crystal  symmetry  system  theory  remark  highest zone-center phonon [cm⁻¹]  lab value
Al4PdSi  P4/mmm, No. 123  -  r2SCAN  doubtful; without LO-TO splitting  335  -
Ba2AlTaO6  Fm-3m  -  PBEsol  without LO-TO splitting  780  -
CdGeK2S4  C2, No. 5  in the K2CdSnS4 lattice  r2SCAN  without LO-TO splitting  371  -
Ag6InSb  P-6m2  -  PET-OMat-S (machine-learned potential)  without LO-TO splitting  142  -
BeHSbSr  P3m1, No. 156  +1.5% strain applied along the [0001] axis  LDA  without LO-TO splitting  1475  -
M'-type yttrium tantalate  -  strained +3% in shear between [010] and [100]  r2SCAN  without LO-TO splitting  816  unstrained YTaO4 (M' (modified monoclinic), P2/c): highest zone-centre phonon 818 cm⁻¹ (powder, Raman-active modes only, Raman spectroscopy)
wolframite-type nickel molybdate  -  +2.4% strain applied along the [100] axis  HSEsol  not the ground state; without LO-TO splitting  898  unstrained NiMoO4 (P2/c): highest zone-centre phonon 852 cm⁻¹ (polycrystal, 295 K, Raman spectroscopy)
MoMn2Al  Fm-3m  -4.5% biaxial strain in the (001) plane  MACE-MPA-0 (machine-learned potential)  without LO-TO splitting  372  -
AsAuKRb  P2_1/m, No. 11  -  MACE-MPA-0 (machine-learned potential)  without LO-TO splitting  201  -
Al3AsBi4In2  R3m, No. 160  -  r2SCAN  without LO-TO splitting  298  -
ordered Mo0.75W0.25O3  Cm, No. 8  -  PBEsol  without LO-TO splitting  1008  -
LaNiO4  P-1  +1% uniaxial strain along [001]  PET-OMat-S (machine-learned potential)  without LO-TO splitting  818  -
Ga5InSb7Sc  R3m, No. 160  -  PBEsol  without LO-TO splitting  247  -
SrCaMgAsBi  Cmc21  -  LDA  without LO-TO splitting  270  -
B2SrTe4  Cccm, No. 66  -  PET-OMAD-S+D3(BJ) (machine-learned potential)  without LO-TO splitting  646  -
In2Ni3W  P4/mmm, No. 123  -  SevenNet-0 (machine-learned potential)  doubtful: it relaxed to a cell whose proportions differ from the given one's by over 8%; without LO-TO splitting  195  -